r²SCAN predicts that orthorhombic Mn<sub>4</sub>FeCo<sub>7</sub>Si<sub>4</sub> in Amm2 has a V/N of 11.1 Å³/atom.
r²SCAN predicts that Ga2Si2O7 in C2/m has a V/N of 10.4 Å³/atom.
r2SCAN+rVV10 gives rhombohedral NiMn<sub>2</sub>GeO<sub>6</sub> in R3 a V/N of 9.7 Å³/atom.
r²SCAN predicts that tetragonal ordered BaHg<sub>0.5</sub>Cd<sub>0.5</sub>Te<sub>2</sub> in I-42m has a V/N of 33.9 Å³/atom.
r²SCAN gives Eu2IF3 in P-3m1 a V/N of 19.9 Å³/atom.
r²SCAN predicts that Lu2Pt2Pb in P42/mnm has a V/N of 21.3 Å³/atom.
PBE gives triclinic NaCrSiO<sub>4</sub> in P1 a V/N of 11.2 Å³/atom.
When CuI (F-43m) is measured, the volume is 27.74 Å³/atom (diffraction). vdW-DF-cx gives tetragonal CuI a V/N of 25.5 Å³/atom.
r2SCAN+rVV10 gives Rb2CrSnCl6 in P-1 a V/N of 27.4 Å³/atom.
As measured, CrI2 (Cmc21) has a volume of 33.43 Å³/atom (diffraction). r2SCAN+rVV10 gives orthorhombic CrI<sub>2</sub> in Pbcn a V/N of 31.2 Å³/atom.
r²SCAN predicts that trigonal Ca<sub>6</sub>La<sub>2</sub>O<sub>9</sub> in P-31m has a V/N of 15.6 Å³/atom.
r²SCAN predicts that rhombohedral U<sub>4</sub>ZrC<sub>3</sub> in R-3m has a V/N of 15.2 Å³/atom.
As measured, UAs (Fm-3m) has a volume of 23.96 Å³/atom (diffraction). PBE predicts that cubic UAs in Pm-3m has a V/N of 21.7 Å³/atom.
HSE06 gives rhombohedral CsLuO<sub>2</sub> in R-3m a V/N of 17.7 Å³/atom.
vdW-DF-cx predicts that trigonal Ba<sub>2</sub>ZrN<sub>2</sub> in P-3m1 has a V/N of 21.4 Å³/atom.
PBE predicts that L12 ScIr<sub>3</sub> in Pm-3m has a V/N of 15.3 Å³/atom.
In experiments on LiEuH3 (Pm-3m), the volume is 10.87 Å³/atom (diffraction). PBE predicts that cubic LiEuH<sub>3</sub> in Pm-3m has a V/N of 10.3 Å³/atom.
r²SCAN predicts that tetragonal KB<sub>5</sub>C in I4/mmm has a V/N of 10.0 Å³/atom.
r2SCAN+rVV10 gives tetragonal ordered FeSe<sub>0.5</sub>S<sub>0.5</sub> in P4mm a V/N of 19.6 Å³/atom.
HSE06 gives rhombohedral Li<sub>7</sub>O<sub>2</sub>N in R3m a V/N of 8.3 Å³/atom.
r²SCAN gives cubic Ho<sub>3</sub>BiN in Pm-3m a V/N of 21.8 Å³/atom.
PBE predicts that orthorhombic Ta<sub>2</sub>NbSi in Pnma has a V/N of 17.1 Å³/atom.
r²SCAN predicts that tetragonal CaB<sub>2</sub>C<sub>2</sub> in I4/mcm (spin polarisation off) has a V/N of 10.6 Å³/atom.
r²SCAN gives cubic Mg<sub>5</sub>Sb<sub>2</sub>Te<sub>2</sub> in F-43m a V/N of 31.8 Å³/atom.